DFT results

| Formula | Space group | System | expt. | Functional | Remark | Result |
|---|---|---|---|---|---|---|
| MnSe (manganese selenide) | - | (001)-oriented slab, about 10 Å thick, with Fe for the outermost Mn | - | DFT (LDA) | - | work function φ 4.80 eV |
| MnCoF4 | Cmm2 | neutral Mn-on-Co antisite, 24-atom cell | - | DFT-PBE | - | net magnetic moment of the simulation cell (spin only) 2 μB; maximum site-projected spin moment 4.449 μB |
| trigonal Mg3S2Te | P31m | - | - | PBE+D3(BJ) | doubtful | mh* (harmonic average over directions) 0.627 m_e |
| (100) orthorhombic strontium zirconate surface | Pnma | 11.8 Å film | - | DFT-PBEsol | - | ionization energy 5.83 eV |
| epsilon-indium monoselenide | - | ultrathin sheet, 1 layer | - | PBE+D3(BJ) | - | cleaving energy 0.30 J/m2 |
| (100) orthorhombic MoWSi4 surface | Cmmm | 4.5 Å film | - | DFT-PBEsol | - | work function φ 4.32 eV |
| orthorhombic CoNiGeSi | Pmc2_1 | - | - | DFT-PBEsol | - | a-axis lattice constant 3.238 Å; b lattice parameter 5.781 Å; cell parameter along the c axis 5.227 Å; density 7.412 g/cm³; average nearest-neighbor distance 2.279 Å; smallest interatomic separation 2.245 Å |
| GeSn5N8 | Pm | - | - | DFT-PBEsol | doubtful: the gap is so narrow that the bands may be inverted | mh* (harmonic average over directions) 2.149 m_e |
| cubic perovskite barium titanate | - | - | band gap 3.41 eV (thermal gap from high-temperature equilibrium conductivity (above 600 C), conductivity minimum vs PO2) | DFT-HSE06 | - | calculated VBM–CBM gap 3.09 eV |
| cubic TlAg3 | Fm-3m | - | - | PBE+D3(BJ) | - | highest phonon frequency at q = 0 for the cell used in the calculation 129.7 1/cm |
| rhombohedral In2CTe | R3m | - | - | PET-OMat-S (machine-learned potential) | - | Hill-averaged shear modulus GH 18.67 GPa; VRH Young's modulus 49.07 GPa; single-crystal elastic constant C11 97.16 GPa; single-crystal elastic constant C12 28.29 GPa; single-crystal elastic constant C13 18.99 GPa; single-crystal elastic constant C33 74.46 GPa |
| InGaO3 | R3c | - | InGaO3 (P63/mmc): volume 11.42 Å³/atom (diffraction) | SevenNet-0 (machine-learned potential) | - | atomic volume 11.5 Å^3/atom |
| In3GaSe3S | - | ultrathin sheet | - | DFT-r2SCAN | doubtful | ionization energy 6.22 eV |
| (10-11) rhombohedral antimony surface | R-3m | 10.8 Å film | - | DFT-PBE | doubtful | DOS within ~0.2 eV of EF 0.149 states/eV per atom |
| tetragonal HfZr3O8 | I-42m | - | - | DFT-PBEsol | - | a-axis lattice constant 5.061 Å; cell parameter along the c axis 10.33 Å |
| (100) α-RbC2N3 surface | - | 8.6 Å film | - | HSE06@PBE | - | calculated smallest direct gap 5.661 eV |
| NiAs-type RhBi | P63/mmc | (10-10) surface, 14.5 Å film | - | DFT-PBE | - | average nearest-neighbor distance 2.749 Å; separation of the film's two opposite outermost atomic planes 13.03 Å; smallest interatomic separation 2.699 Å |
| InSbSTe2 | R3m | sheet, 1 layer | - | PBEsol+D3 | - | calculated smallest direct gap 0.815 eV |
| (110) tetragonal zircon bismuth vanadate surface | I4_1/amd | 5.2 Å film | - | SevenNet-0 (machine-learned potential) | - | surface energy 0.40 J/m2 |
| GeSiO4 | P21 | - | - | DFT-PBEsol | - | bulk modulus 16 GPa |
| BiP2V3C6 | - | ultrathin sheet | - | DFT-PBEsol | doubtful | ionization energy 5.85 eV |
| monoclinic In3AlGa2S2Se4 | Cm | - | - | PBE+D3(BJ) | - | mh* (harmonic average over directions) 0.252 m_e; mixing energy relative to In3Ga3S2Se4 and In3Al3S2Se4 in the Cm structure 3.968 meV per atom |
| (010) monoclinic GaBAl2As2Sb2 surface | Cm | 10.0 Å film | - | DFT-PBEsol | - | ionization energy 5.07 eV |
| SnSiC2 | P3m1 | - | - | DFT-PBE | - | single-crystal elastic constant C13 56.06 GPa; single-crystal elastic constant C33 386.7 GPa; single-crystal elastic constant C44 94.92 GPa |
| tetragonal CeO2 (ceria) | I4_1/amd | (100) surface plane, 8.5 Å film | bulk CeO2 (cubic, Fm-3m): band gap 3.2 eV | DFT-r2SCAN | - | calculated VBM–CBM gap 1.98 eV |
| rhombohedral HfNCl (hafnium nitride chloride) | R-3m | point defect Li_{i}^{0}, under +1.6% of biaxial strain in the (0001) plane (on the ordered crystal's own axes), 24-atom cell | undoped HfNCl (β, R-3m): band gap 3.5 eV (indirect, approximate) | PBE+D3(BJ) | - | calculated maximum gap around the Fermi energy 2.134 eV; calculated ε(lowest unoccupied) − ε(highest occupied) 0.000 eV |
| (0001) 2H-silver surface | - | 4.7 Å film | Ag (Fm-3m): mean surface energy 1.14 J/m² (crystal-vapor) | PET-OMAD-S (machine-learned potential) | - | surface energy 0.96 J/m2 |
| tetragonal Ni3Cu3Al2 | P-4m2 | point defect Pd_{Ni} (site 2 of 3), 1 in 12 | - | DFT-r2SCAN | - | DOS within ~0.4 eV of EF 0.359 states/eV per atom |
| rhombohedral Li2NbSbO6 | R-3 | point defect Vac_{Sb}^{0}, 40-atom cell | - | DFT-PBE | doubtful: the cells may differ in a second way, such as a distortion that only some of them made, so their differences needn't come from the stated change | mean outward displacement of first-shell atoms from the defect site 0.253 Å; largest host-atom relaxation distance 2.692 Å |
| La3ScGe4Si4 | C222 | - | - | DFT-PBE | - | density 5.444 g/cm³; average nearest-neighbor distance 2.652 Å; a-axis lattice constant 5.866 Å; b lattice parameter 15.34 Å; cell parameter along the c axis 5.861 Å; avg. distance from La to its 12 NNs 3.254 Å |
| Ru2CoPtAl4 | P4/mmm | - | - | PET-OMat-S (machine-learned potential) | - | atomic volume 13.4 Å^3/atom |
| (110) orthorhombic Al3PN2 surface | Cmc2_1 | 15.1 Å film | - | PBE+D3(BJ) | - | electron affinity 3.46 eV |